First-principles data

SrCaZr2O6 (I-42m) (-1% uniaxial strain along [001]) was studied in HSE06@PBE, where its computed smallest direct gap equals 5.764 eV.
alpha-BFO (at 4.5 GPa) was studied in PBEsol+U, where its computed smallest direct gap equals 2.234 eV.
ordered Mg0.5Hg0.5Se0.25Te0.75 (Pmm2) (on the lattice of Cd2Hg2SeTe3) was studied in DFT-PBE, where its computed smallest direct gap equals 0.342 eV.
Ga3PAs2 (I-4m2) was studied in PW91, where its computed smallest direct gap equals 0.513 eV.
Within DFT-PBE, normal spinel cobalt gallate (+2% uniaxial strain along [110], other dimensions held) is found to have a computed smallest direct gap of 0.888 eV.
Within vdW-DF2, MoSSe (Cm) (+0.5% biaxial strain in the (100) plane) is found to have a computed smallest direct gap of 1.220 eV.
Cd4Te3Se (P-43m) (+1.5% biaxial strain in the (111) plane) was studied in DFT (LDA), where its computed smallest direct gap equals 0.351 eV.
Mg6ZnS7 (R-3m) was studied in DFT-PBE, where its computed smallest direct gap equals 2.227 eV.
When GaN (P63mc) at ambient pressure is measured, the band gap is 3.39 eV (300 K). gallium(III) nitride (GaN) (P63/mmc) (at 1.5 GPa) was studied in GW (G0W0@PBE), where its computed smallest direct gap equals 2.493 eV.
Within DFT-PBEsol, Sr2BiNbO6 (I4/m) (on the lattice of Ba2BiNbO6) is found to have a computed smallest direct gap of 2.233 eV.
Within GW (G0W0@PBEsol), Li2SnN2 (P-3m1) (+2.25% shear strain between [0001] and [1-100]) is found to have a computed smallest direct gap of 3.193 eV.
Experiment gives GaAs (zincblende, F-43m) a band gap of 1.4 eV. Within DFT-HSE06, 2H-gallium(III) arsenide is found to have a computed smallest direct gap of 1.160 eV.
Y2GeSiO7 (Cm) (-1% uniaxial strain along [001]) was studied in HSE06@PBE, where its computed smallest direct gap equals 6.158 eV.
Within HSE06@PBE, ordered Zn2Sn0.5Si0.5O4 (I-4) (on the lattice of Zn4GeSiO8) is found to have a computed smallest direct gap of 3.832 eV.
A sheet of Sb2STe2 (+1.5% biaxial strain in its plane) was studied in DFT-PBEsol (remark: doubtful: the k-points may have missed a band edge, or a crossing of bands), where its computed smallest direct gap equals 0.930 eV.
Within PBE0@PBE, SnSi7Ge8 (P-4m2) is found to have a computed smallest direct gap of 1.427 eV.
An atomically thin sheet of bismuth trisulfide (Bi2S3) was studied in GLLB-SC, where its computed smallest direct gap equals 2.528 eV.
LiBeSb (P63mc) was studied in HSE03, where its computed smallest direct gap equals 1.599 eV.
SnSO5 (Pnma) was studied in DFT-HSE06, where its computed smallest direct gap equals 2.022 eV.
InVCGe (R3m) was studied in DFT-PBEsol, where its computed smallest direct gap equals 0.579 eV.
Within DFT (LDA), Ga2AlAs3 (Imm2) (-1% biaxial strain in the (001) plane) is found to have a computed smallest direct gap of 0.977 eV.
When unstrained SrTiO3 (cubic perovskite, Pm-3m) is measured, the smallest direct gap is 3.77 eV (single crystal, 300 K, spectroscopic ellipsometry). cubic strontium titanium oxide (-1% uniaxial strain along [001]) was studied in AM05, where its computed smallest direct gap equals 2.171 eV.
In experiments on Al0.25Ga0.75N (alloy, P63mc), the band gap is 3.95 eV (film, 106 nm, 300 K, spectroscopic ellipsometry). Within DFT-PBEsol, ordered Al0.25Ga0.75N (P-43m) is found to have a computed smallest direct gap of 2.315 eV.
Sn3Si3N8 (Pm) was studied in DFT-r2SCAN, where its computed smallest direct gap equals 1.961 eV.
Within DFT (LDA), magnesium diiodide (MgI2) (R-3m) is found to have a computed smallest direct gap of 3.494 eV.
BeHgZnTe3 (Cm) was studied in HSE06@PBE, where its computed smallest direct gap equals 1.712 eV.
Zn4SbB3O10 (Cm) was studied in DFT (LDA), where its computed smallest direct gap equals 2.876 eV.
In2GaAs3 (P3m1) was studied in HSEsol, where its computed smallest direct gap equals 0.286 eV.
An atomically thin sheet of gallium(II) selenide (GaSe) was studied in PBE0@PBE, where its computed smallest direct gap equals 3.759 eV.
ZrSiC2 (P63mc) (-0.75% biaxial strain in the (0001) plane) was studied in DFT (LDA), where its computed smallest direct gap equals 0.815 eV.
Within DFT-PBEsol, HfSiC2 (P63mc) (-2.25% biaxial strain in the (0001) plane) is found to have a computed smallest direct gap of 0.658 eV.
Within PBE0, TiSiN2O (Cc) (at 8 GPa) is found to have a computed smallest direct gap of 4.986 eV.